First-principles data

[DFT (PBEsol)] L10 AuAg: density of electronic states g(E) within roughly 0.2 eV on either side of the Fermi level = 0.236 states/eV per atom, average Fermi velocity = 11.69 10⁵ m/s
[PET-OMAD-S (machine-learned potential)] tetragonal SnPbGe2 (P-4m2), -2% [001] uniaxial strain: average volume per atom = 30.0 Å³/atom
[DFT (PBEsol)] KBiSn2O6 (P4/mmm) (remark: doubtful): reciprocal of the direction-averaged inverse hole effective mass = 1.585 m_e
[optB86b-vdW+U] Zn2HfSnO6 (R3): average electron effective mass = 0.29 m_e
[DFT (PBEsol)] HfCrN2 (P3m1) (remark: not the ground state): average volume per atom = 12.2 Å³/atom
[PBE+D3] hexagonal CaFCl (P6_3/mmc), +0.75% [1-100] uniaxial strain: average electron effective mass = 0.55 m_e
[WC] ZrS2 (Fm-3m): average Fermi velocity = 3.402 10⁵ m/s
[RPBE] tetragonal Mg4AlNbO8 (I-4), strained +1.12% in shear between [001] and [100]: calculated direct band gap = 3.673 eV
[DFT (PBE)] orthorhombic ordered In0.5Ga0.5P (Aem2): average volume per atom = 24.0 Å³/atom
[DFT (PBEsol)] trigonal GeSi4C (P3m1): formation energy per atom = 0.30 eV atom⁻¹
[SCAN] orthorhombic Ru3Pt (Imm2), +0.75% isotropic strain within the (001) plane: density of electronic states g(E) within roughly 0.2 eV on either side of the Fermi level = 1.047 states/eV per atom, average Fermi velocity = 4.037 10⁵ m/s
[DFT (PBE)] orthorhombic ordered TiSi0.5Ge0.5 (Pmmm), +1.5% isotropic strain within the (001) plane: average volume per atom = 15.6 Å³/atom
[DFT (PBEsol)] wurtzite CdSe: G_H = 14.80 GPa, E_Hill = 40.57 GPa, second-order elastic constant C11 = 73.18 GPa, second-order elastic constant C12 = 44.78 GPa, second-order elastic constant C13 = 38.28 GPa; vs expt.: shear modulus = 15.3 GPa, Young's modulus = 50 GPa, C11 = 74.9 GPa (single crystal, 300 K), C12 = 45.2 GPa, C13 = 39.3 GPa (hexagonal, point group 6mm, single crystal)
[vdW-DF-cx] rhombohedral BiSbSe3 (R3m): average volume per atom = 26.7 Å³/atom
[PET-OMat-S+D3(BJ) (machine-learned potential)] TaNb2N3 (Cm): average volume per atom = 10.8 Å³/atom
[AM05] monoclinic Zn3CdSn2O8 (Pm), -2.4% [001] uniaxial strain: reciprocal of the direction-averaged inverse hole effective mass = 1.296 m_e